According to GGA-PBE, Fe3NiB4 (space group Pm) (+2.4% biaxial strain in the (010) plane, other dimensions held) has a mean nearest-neighbor separation of 1.979 Å, a shortest Fe nearest-neighbour distance of 2.141 Å and a maximum first-shell bond length around iron of 2.234 Å. As measured, Ti3C2Si (P63/mmc) has a volume of 11.96 Å³/atom (diffraction). At the GGA-PBEsol level, Ti3C2Si (space group P63/mmc) shows a volume per atom of 12 Å³ per atom. Experiment gives unstrained BN (hexagonal, P63/mmc) a band gap of 6.4 eV (approximate). According to GW (G0W0 from PBE), h-BN (space group P63/mmc) (-3% biaxial strain in the (0001) plane) has a calculated E$_g$ of 5.4 eV. At the PET-MAD-S 1.6 (machine-learned potential) level, Ge3Si3N8 (space group Pm) (+4.5% shear strain between [100] and [010]) shows an E$_{strained}$ − E$_{unstrained}$ of 5.900 meV atom⁻¹ and a shear stress of 3.770 GPa. According to GGA-PBE, Cs4InVP4 (space group I222) (+2.25% shear strain between [010] and [100]) has an E$_{strained}$ − E$_{unstrained}$ of 0.808 meV atom⁻¹ and a shear stress of 0.320 GPa. According to HSE, a nanosheet of W$_2$S$_3$Se (+4% uniaxial strain along the shortest lattice vector, other dimensions fixed) has a calculated E$_g$ of 1.9 eV. At the GGA-PBE level, Nd4NiAs (space group P4/mcc) shows a ΔH$_f$ of -0.5 eV/atom. At the MACE-MPA-0 (machine-learned potential) level, LaRhGe$_3$ (space group No. 107) ((110) biaxial strain, ε = +2.4%) shows a volume per atom of 21 Å³ per atom. According to SevenNet-l3i5 (machine-learned potential), K$_4$BeP$_2$ (space group No. 166) (remark: without LO-TO splitting) has an ω$_{max}$(Γ) of 840 cm^-1. According to LAK, a nanosheet of BiSbCl$_6$ has a calculated minimum direct band gap of 3.418 eV. According to rev-vdW-DF2, Li$_4$Pt$_2$AgAl (space group No. 166) has an electronic density of states near the Fermi level (within about 0.2 eV) of 0.268 states/eV per atom. At the GGA-PBE level, CdZnGa4O8 (space group F-43m) shows a ρ of 6.068 g/cm³, a mean nearest-neighbor separation of 2.032 Å, a unit-cell parameter a of 8.618 Å and an average distance from the Ga site to its 6 nearest neighbors of 2.034 Å. According to GGA-PBE, Sc$_5$PtSb$_3$ (space group No. 193) ((0001) plane strained biaxially by +3%, remaining dimensions unchanged) has an electronic density of states near the Fermi level (within about 0.4 eV) of 0.964 states/eV per atom, an E$_{strained}$ − E$_{unstrained}$ of 22.89 meV atom⁻¹ and a ⟨σ$_∥$⟩ (tension positive) of 5.207 GPa. According to GGA-PBEsol, CoNi$_3$Ge$_2$Si$_2$ (space group No. 6) has a volume per atom of 12 Å³ per atom. According to AM05, LiCu3Si2 (space group P-3m1) has a volume per atom of 14 Å³ per atom. In the lab, MnF2 (P42/mnm) shows a volume of 13.11 Å³/atom (diffraction). At the r²SCAN level, rutile manganese(II) fluoride shows a volume per atom of 13 Å³ per atom.